DFT results

CdZn$_{3}$S$_{2}$Se$_{2}$ [Cm], biaxially strained by +2.4% in the ordered crystal's own (11$\bar{2}$0) plane / r2SCAN+D4 / calculated largest gap near E$_{F}$ 1.562 eV / calculated E$_{LUMO}$ − E$_{HOMO}$ 1.562 eV
ZrSn$_{3}$S$_{8}$ [R$\bar{3}$m] / SCAN / calculated largest gap near E$_{F}$ 0.946 eV / calculated E$_{LUMO}$ − E$_{HOMO}$ 0.946 eV
Mo2SSe3 [P3m1], Sb substituting for Se (site 3 of 3), 1 in 12 / DFT-LDA / calculated largest gap near E$_{F}$ 0.533 eV / calculated E$_{LUMO}$ − E$_{HOMO}$ 0.000 eV
GeSi$_{2}$ [P3m1] / GFN1-xTB (tight binding) / calculated largest gap near E$_{F}$ 0.374 eV / calculated E$_{LUMO}$ − E$_{HOMO}$ 0.374 eV
PbSe [Cmcm] / HSE06@PBE / calculated largest gap near E$_{F}$ 1.163 eV / calculated E$_{LUMO}$ − E$_{HOMO}$ 1.163 eV; vs observed: PbSe (cubic, Fm-3m): band gap = 0.28 eV
WMoSe$_{2}$Te$_{2}$ [P3m1], neutral antisite Se on the Te sublattice (SeTe) (next to 3 Mo), 24-atom simulation cell / HSE06 hybrid DFT / calculated largest gap near E$_{F}$ 1.032 eV / calculated E$_{LUMO}$ − E$_{HOMO}$ 1.032 eV
CdCr$_{2}$S$_{4}$ thiospinel, Pt at the Cr position (PtCr), 25% Pt doping / WC (remark: doubtful: the moment doesn't fit the electron count, so bands are partly filled on this k-mesh) / calculated largest gap near E$_{F}$ 0.296 eV / calculated E$_{LUMO}$ − E$_{HOMO}$ 0.000 eV; vs observed: undoped CdCr2S4 (spinel, Fd-3m): optical gap = 1.6 eV (298 K)
zinc-blende ZnSe, neutral H interstitial ($\mathrm{H_{i}}$), 32-atom simulation cell / PBE+D3 / calculated largest gap near E$_{F}$ 1.173 eV / calculated E$_{LUMO}$ − E$_{HOMO}$ 0.000 eV; vs observed: undoped ZnSe (F-43m): band gap = 2.82 eV
InAlPAs [P3m1] / DFT-LDA / calculated largest gap near E$_{F}$ 0.468 eV / calculated E$_{LUMO}$ − E$_{HOMO}$ 0.468 eV
SiO$_{2}$ [C2] / DFT-LDA / calculated largest gap near E$_{F}$ 5.550 eV / calculated E$_{LUMO}$ − E$_{HOMO}$ 5.550 eV; vs observed: SiO2 (quartz, P3121): band gap = 9.0 eV (approximate)
GaAl$_{5}$N$_{6}$ [Cm], Ge at the Al position (GeAl) (site 2 of 5), 1 in every 10 substituted / LAK / calculated largest gap near E$_{F}$ 3.620 eV / calculated E$_{LUMO}$ − E$_{HOMO}$ 0.000 eV
Mo4S4Se3Te [Pm] / rev-vdW-DF2 / calculated largest gap near E$_{F}$ 0.661 eV / calculated E$_{LUMO}$ − E$_{HOMO}$ 0.661 eV
HfSn$_{2}$GeO$_{8}$ [Imm2] / HSE06@PBE / calculated largest gap near E$_{F}$ 3.502 eV / calculated E$_{LUMO}$ − E$_{HOMO}$ 3.502 eV
MnZnS$_{2}$ [P3m1], Sn at the Mn position (SnMn), 1 in every 9 substituted / DFT-LDA (remark: not the ground state) / calculated largest gap near E$_{F}$ 0.236 eV / calculated E$_{LUMO}$ − E$_{HOMO}$ 0.236 eV
InCu$_{7}$O$_{4}$ [C2/m], F at the O position (FO) (3-fold site), 1 in every 8 substituted / r2SCAN meta-GGA / calculated largest gap near E$_{F}$ 0.252 eV / calculated E$_{LUMO}$ − E$_{HOMO}$ 0.000 eV
In$_{5}$GaP$_{6}$ [P3m1] / DFT (PBE) / calculated largest gap near E$_{F}$ 0.364 eV / calculated E$_{LUMO}$ − E$_{HOMO}$ 0.364 eV
W2S3Se [P-6m2], Ta substituting for W (site 3 of 3), 8.33% Ta / PBE+D3(BJ) / calculated largest gap near E$_{F}$ 0.651 eV / calculated E$_{LUMO}$ − E$_{HOMO}$ 0.000 eV
HfSn$_{3}$O$_{8}$ [C222], N at the O position (NO) (site 3 of 3), 12.5% N doping / r2SCAN+rVV10 / calculated largest gap near E$_{F}$ 1.858 eV / calculated E$_{LUMO}$ − E$_{HOMO}$ 1.858 eV
Sc$_{3}$InN$_{4}$ [P2/c], Pb at the In position (PbIn), 1 in every 4 substituted / AM05 / calculated largest gap near E$_{F}$ 0.592 eV / calculated E$_{LUMO}$ − E$_{HOMO}$ 0.000 eV
CdHfAs2O8 [I-4m2], Ge substituting for As (site 1 of 2), 1 in 6 / DFT (PBEsol) / calculated largest gap near E$_{F}$ 2.735 eV / calculated E$_{LUMO}$ − E$_{HOMO}$ 0.000 eV
c-boron nitride, zinc incorporated on the boron sublattice, site fraction 1/27 / HSE06 hybrid DFT / calculated largest gap near E$_{F}$ 5.046 eV / calculated E$_{LUMO}$ − E$_{HOMO}$ 0.000 eV; vs observed: undoped BN (zincblende, F-43m): band gap = 6.4 eV (300 K)
NaReO$_{4}$ [I4$_{1}$/a], N at the O position (NO), 12.5% N doping / mBJ (remark: doubtful) / calculated largest gap near E$_{F}$ 2.219 eV
MgHgZn$_{3}$S$_{5}$ [Cm], neutral vacant Zn site (VZn) (site 1 of 3), 30-atom simulation cell / HSE06 hybrid DFT (remark: doubtful: the moment doesn't fit the electron count, so bands are partly filled on this k-mesh) / calculated largest gap near E$_{F}$ 1.777 eV / calculated E$_{LUMO}$ − E$_{HOMO}$ 0.000 eV / M$_{tot}$ per cell 1 μB / highest spin magnetic moment among all atomic sites 0.241 μB
CaH$_{12}$O$_{6}$I$_{2}$ [P321], Se at the I position (SeI), 1 in every 4 substituted / vdW-DF-C09 / calculated largest gap near E$_{F}$ 2.321 eV / calculated E$_{LUMO}$ − E$_{HOMO}$ 0.154 eV